hybrid DFT (HSE06) predicts that zinc blende cadmium(II) telluride (space group No. 216) has a volume of 35.5 Å³/atom. Measurements on it find a volume of 34.01 Å³/atom (diffraction).
PBE0 gives cubic Laves phase NbCo₂ an energy of formation of 0.00 eV/atom. When it is measured, the formation enthalpy is -13.7 kcal/mol, or -0.198 eV/atom (298 K).
optB86b-vdW predicts that hexagonal titanium carbosilicide (space group No. 194) has a net moment of 0.00 μB/atom.
DFT (r2SCAN) predicts that RbAuI3 (space group C2/m) has a theoretical band gap of 0.87 eV. When it is measured, the band gap is 1.11 eV (distorted double perovskite, monoclinic, powder absorption spectroscopy).
r2SCAN0 predicts that zinc blende gallium monoarsenide has a highest phonon at Γ with LO-TO splitting of 300 cm⁻¹ and a LO phonon at Γ of 300 cm⁻¹. In experiments on it, the zone-centre LO phonon is 297 cm⁻¹ (zinc blende, infrared lattice spectra).
r2SCAN+D4 predicts that cubic GdPd₃ (space group No. 221) has a spin moment of Gd of 7.02 μB.
r2SCAN0 gives tetragonal RhSn₂ (space group No. 140) an energy of formation of -0.50 eV/atom.
B3LYP predicts that rhombohedral Sc₃CrO₆ (space group No. 148) (remark: the highest of several in any direction) has a LO phonon at Γ of 733 cm⁻¹.